DFT results

crystal, space group, case, expt., theory, volume [Å³ per atom]
In3Al4P7, R3m, -, -, r²SCAN, 23
MgYSiGe2, P3m1, -, -, r²SCAN+SOC, 21
Pd3CuIn2, P4/mmm, -, -, HSE06, 16
NbTaCN, P31m, -, -, PET-OMat-S (machine-learned potential), 12
Pb2Ge2SeTe3, R-3m, -, -, r²SCAN, 29
Nb3B4, Immm, -, volume 10.97 Å³/atom (diffraction), HSE03, 10
In4GaAs4Sb, R3m, -, -, r²SCAN+D3(BJ), 28
InSbO2, P6_3/mmc, -, -, r²SCAN, 16
rock-salt BaSe, Fm-3m, -, volume 35.94 Å³/atom (diffraction), PBEsol, 35
WRh4, I4/m, -, -, rMS-RPBEl, 14
CdClI, P3m1, -, -, LDA, 27
LiHSe, Cc, +0.8% uniaxial deformation along [001], -, MN15, 18
CoCuPd8, Cmmm, at a pressure of 6 GPa, -, GAM, 15
ZrNb3N4, Pm-3m, -, -, HSE06, 11
In2Al2GaP4As, Imm2, -, -, PET-OMat-S+D3(BJ) (machine-learned potential), 23
Fr2PdH6, Fm-3m, at a pressure of 3 GPa, -, PET-MAD-S 1.6+D3(BJ) (machine-learned potential), 19
Sr2Pd, Fm-3m, -, -, r²SCAN, 35
ordered Mg0.2Zn0.8Te, I-4m2, -, -, LDA, 28
chalcopyrite ZnSnP2, -, -, -, r²SCAN, 23
Cs2RbTlCl4, I4/mmm, -1% uniaxial deformation along [001], -, r²SCAN0, 39
Na2PtI6, R-3, -, -, PET-OMat-S+D3(BJ) (machine-learned potential), 33
Zr3CuAu5Al3, Imm2, -, -, r²SCAN+rVV10, 17
K6Cu2IBr3, C2, -, -, r²SCAN+D4, 38
FrRbKH3, C2/m, -, -, PBEsol, 27